{"formula": "SrB₂HfO₆", "sg": "R3̄c", "xc": "PBEsol", "bulk modulus B_0 [GPa]": 110}
{"formula": "Sn₃CSi₂", "sg": "Imm2", "xc": "HSE06", "remark": "without LO-TO splitting", "top zone-centre optical mode [1/cm]": 909}
{"formula": "bismuth chromite", "sg": "R3c", "xc": "MACE-MPA-0 (machine-learned potential)", "volume [Å^3/atom]": 12.6, "lab value": "BiCrO3 (C2/c): volume 11.79 Å³/atom (130 K, diffraction)"}
{"formula": "InPdTiLi", "sg": "F4̄3m", "xc": "HSE06", "remark": "doubtful: it includes the strain energy of another functional's geometry", "formation energy per atom [eV atom⁻¹]": -0.55}
{"formula": "Cu₂MgGeO₄", "sg": "I4̄", "xc": "PBEsol", "calculated E_gap [eV]": 0.00}
{"formula": "ordered BaSe₀.₇₅Te₀.₂₅", "sg": "I4/mmm", "case": "+0.5% uniaxial strain along [110]", "xc": "PBE0", "calculated E_gap [eV]": 3.31}
{"formula": "InPd₂F₈", "sg": "C2/m", "case": "+1% uniaxial strain along [010], other dimensions held", "xc": "LDA", "density of states within about 0.4 eV of the Fermi energy [states/eV per atom]": 0.261, "energy relative to the unstrained structure [meV atom⁻¹]": 0.694, "uniaxial stress (tension positive) [GPa]": 1.698}
{"formula": "AgSn2", "sg": "Fm-3m", "case": "+1.6% biaxial strain in the (111) plane", "xc": "MS-B86bl", "volume [Å^3/atom]": 25.2}
{"formula": "Au₃PS₄", "sg": "P4̄3m", "xc": "HSE06", "remark": "doubtful", "calculated smallest valence-to-conduction band gap at the same k-point [eV]": 1.342}
{"formula": "ZrSi3Ge4", "sg": "R3m", "xc": "HSE12s+SOC", "calculated smallest valence-to-conduction band gap at the same k-point [eV]": 0.928}
{"formula": "BaHgAsH", "sg": "P4/nmm", "xc": "HSE03", "remark": "doubtful: it relaxed to a cell whose proportions differ from the given one's by over 8%", "calculated E_gap [eV]": 0.00}
{"formula": "scandium sesquiselenide", "sg": "R3̄c", "xc": "PET-MAD-S 1.6 (machine-learned potential)", "volume [Å^3/atom]": 24.4}
{"formula": "Al₄GaInN₆", "sg": "Cm", "xc": "r2SCAN", "electron effective mass [mₑ]": 0.27}
{"formula": "Ta₃NaLi₂O₉", "sg": "P3̄m1", "xc": "MACE-MPA-0+D3(BJ) (machine-learned potential)", "min. optical phonon freq. at Γ (imag. as negative) [1/cm]": -122.1}
{"formula": "CoIrRuW", "sg": "Pmmm", "xc": "WC", "density of states within about 0.2 eV of the Fermi energy [states/eV per atom]": 0.521, "mean Fermi speed [10⁵ m/s]": 4.746}
{"formula": "Cu₂SrF₆", "sg": "P3̄1m", "case": "on the lattice of SrNi2F6", "xc": "PBEsol", "min. optical phonon freq. at Γ (imag. as negative) [1/cm]": 83.25}
{"formula": "RuNb₁₁", "sg": "Immm", "xc": "PBEsol", "density of states within about 0.4 eV of the Fermi energy [states/eV per atom]": 1.092, "Voigt–Reuss–Hill shear modulus [GPa]": 41.94, "isotropic Young's modulus in the Voigt–Reuss–Hill (VRH) scheme [GPa]": 117.4, "ν_H": 0.400, "polycrystalline P-wave velocity [km/s]": 5.248, "transverse acoustic velocity v_T in polycrystalline form [km/s]": 2.147}
{"formula": "Mg₃SSe₂", "sg": "Immm", "case": "+2% biaxial strain in the (001) plane", "xc": "PET-OMat-S (machine-learned potential)", "volume [Å^3/atom]": 20.4}
{"formula": "yttrium hypocarbide electride", "case": "-1.6% biaxial strain in the (0001) plane", "xc": "optB88-vdW", "density of states within about 0.2 eV of the Fermi energy [states/eV per atom]": 0.886, "mean Fermi speed [10⁵ m/s]": 2.356, "energy relative to the unstrained structure [meV atom⁻¹]": 7.029, "⟨σ_∥⟩ (tension positive) [GPa]": -3.109}
{"formula": "ZrVNiSi3", "sg": "Amm2", "xc": "HSE06", "volume [Å^3/atom]": 14.4}
{"formula": "PbTiScNaO₆", "sg": "R3", "xc": "LDA", "remark": "doubtful", "directional harmonic mean hole mass ⟨1/m_h*⟩⁻¹ [mₑ]": 3.519}
{"formula": "bismuth tungsten oxide", "sg": "Aea2", "case": "-1.5% uniaxial strain along [010]", "xc": "PBEsol", "energy relative to the unstrained structure [meV atom⁻¹]": 0.822, "uniaxial stress (tension positive) [GPa]": -1.274}
{"formula": "NiRhLaP₂", "sg": "I4̄m2", "xc": "r2SCAN", "density of states within about 0.2 eV of the Fermi energy [states/eV per atom]": 0.731, "orientationally averaged unscreened plasma frequency [eV]": 3.895, "ħω_p,ab [eV]": 3.210, "unscreened plasma frequency along c [eV]": 4.992, "bulk resistivity × MFP, directional mean [10⁻¹⁶ Ω m²]": 13.58, "resistivity–mean free path product in the basal plane [10⁻¹⁶ Ω m²]": 16.80}
{"formula": "Pb₂Ge₃C", "sg": "Imm2", "case": "on the lattice of Sn2Ge3C", "xc": "HSE06", "calculated E_gap [eV]": 0.00}